Calculated properties

Task: estimate the SCAN result for AgSc₂Zn (P4/mmm).
Answer: DOS within ~0.2 eV of E_F 0.597 states/eV per atom and mean magnitude of the group velocity on the Fermi surface 3.932 10⁵ m/s

Task: estimate the hybrid DFT (HSE06) result for AsPtSr (P6̄m2).
Answer: DOS within ~0.2 eV of E_F 0.391 states/eV per atom and mean magnitude of the group velocity on the Fermi surface 7.455 10⁵ m/s

Experiment gives FePt (P4/mmm) an ordered moment of 2.8 μB (for Fe, by neutron diffraction, on a bulk sample).
Q: What does r²SCAN+SOC give for L10 FePt (P4/mmm) (at 3 GPa)?
A: The DOS within ~0.2 eV of E_F is 0.605 states/eV per atom, the maximum local spin moment is 3.229 Bohr magnetons and the maximum absolute local orbital moment is 0.058 Bohr magnetons.

Task: estimate the DFT (r2SCAN) result for CsCl-type AlIr (-2.25% uniaxial strain along [001], other dimensions held).
Answer: DOS within ~0.2 eV of E_F 0.276 states/eV per atom, mean magnitude of the group velocity on the Fermi surface 3.500 10⁵ m/s, strain energy 9.153 meV atom⁻¹ and uniaxial normal stress (compression negative) -10.22 GPa